Simulation summary

Compound, Symmetry, Case, Method, Remark, Result, experiment
AlAsSiS, P3m1, -1% biaxial strain in the (0001) plane, RS-DDH, -, "calculated direct gap Eg,dir 2.870 eV; median energy of optical excitations 5.734 eV", -
CrCu2ZnN, P4/mmm, -1.5% biaxial strain in the (001) plane, r2SCAN, -, electronic density of states near the Fermi level (within about 0.2 eV) 0.320 states/eV per atom; spin polarization near the Fermi level 2.17 %; maximum local spin moment 2.767 μ_B, -
C₃₄H₁₆, "P2₁/c, no. 14", "-2.25% (001) biaxial strain, out-of-plane dimension fixed", rVV10, -, calculated band-gap energy 1.28 eV, -
Y₃Sc₃Al₂N₈, "R3m, no. 160", uniaxial strain ε = +0.75% along [1-100], r2SCAN, -, calculated band-gap energy 0.51 eV, -
Bi₄Se₃, "C2/m, no. 12", -, PBEsol, -, cell volume per atom 30.2 Å³ per atom, Bi4Se3 (R-3m): volume = 30.08 Å³/atom (diffraction)
HgB2C8N8, P-3m1, -, HSE06+D3, -, "calculated direct gap Eg,dir 6.500 eV", -
3R-molybdenum diselenide, -, uniaxial strain ε = +2% along [0001], rev-vdW-DF2, -, cell volume per atom 20.8 Å³ per atom, -
HfZr2Pd4As4, Pm, -, BLYP, "doubtful: the average over energy may be far from the value at the Fermi level itself, and can even change the other way", electronic density of states near the Fermi level (within about 0.4 eV) 0.239 states/eV per atom, -
BaMgAg₂P₂O₈, "P-3, no. 147", -, r2SCAN, -, cell volume per atom 12.5 Å³ per atom, -
BaSiO3, P212121, -2.4% biaxial strain in the (001) plane, rigid-ion Morse (force field), -, cell volume per atom 16.0 Å³ per atom, -
SrAg₂Hg₆, "Immm, no. 71", -, HSE06, -, calculated band-gap energy 0.00 eV, -
Co₂GaGe, "Fm-3m, no. 225", fixed Co₂AlGe cell, PBEsol, -, electronic density of states near the Fermi level (within about 0.2 eV) 0.426 states/eV per atom; mean Fermi velocity ⟨vF⟩ 4.545 10⁵ m/s; spin polarization near the Fermi level 23.04 %; VRH shear modulus G 67.16 GPa; E_VRH 182.3 GPa; c11 295.8 GPa, -
Cu₄Ga₃Sn₃, "P3m1, no. 156", -, MACE-MPA-0 (machine-learned potential), -, K0 64 GPa, -
CaGe₄O₉, "C2, no. 5", "+1% (010) biaxial strain, out-of-plane dimension fixed", r2SCAN-L, -, "calculated direct gap Eg,dir 3.359 eV", -
MoAg₂Co, "Cmcm, no. 63", -, vdW-DF3-opt2, -, electronic density of states near the Fermi level (within about 0.2 eV) 1.113 states/eV per atom, -
V₆Al₂C, "Immm, no. 71", -, MS1, -, calculated band-gap energy 0.00 eV, -
Zr₃Ti₂Si₃, "Cmcm, no. 63", -, r2SCAN, -, lattice parameter a 3.792 Å; b-axis length 11.30 Å; c 13.39 Å; mass density 5.253 g/cm3; mean distance to the closest neighbouring atom 2.601 Å; shortest center-to-vertex distance in the Zr coordination polyhedron 2.792 Å, -
TiPd₂Co, "P4/mmm, no. 123", fixed HfPd₂Co cell, MS2, doubtful, electronic density of states near the Fermi level (within about 0.2 eV) 0.407 states/eV per atom; mean Fermi velocity ⟨vF⟩ 2.856 10⁵ m/s; spin polarization near the Fermi level -83.83 %; maximum local spin moment 1.587 μ_B, -
Pd₂PtAl₂, "C2, no. 5", -, PBEsol, -, cell volume per atom 15.0 Å³ per atom, -
C₄H₅BrAtN₃, "P-1, no. 2", -, HSE06+D3, -, calculated band-gap energy 2.68 eV, -
V₂FeIr₉, "P4/mmm, no. 123", -, r2SCAN, not the ground state, K0 331 GPa, -
Ti₂GaN, "P6₃/mmc, no. 194", -, PBEsol+DMFT, -, largest paramagnetic-state d-shell local moment at long times 0.100 μ_B; largest instantaneous d-electron local moment 1.548 μ_B; quasiparticle mass enhancement 1.174, -
BaTi₂ZrO₆, "P4/mmm, no. 123", -, rMS-RPBEl, doubtful: it includes the strain energy of another functional's geometry, formation energy from the elements -2.62 eV per atom, -
FePdNi4, C2/m, -, MVS, -, electronic density of states near the Fermi level (within about 0.2 eV) 0.894 states/eV per atom; spin polarization near the Fermi level -71.12 %; maximum local spin moment 3.126 μ_B, -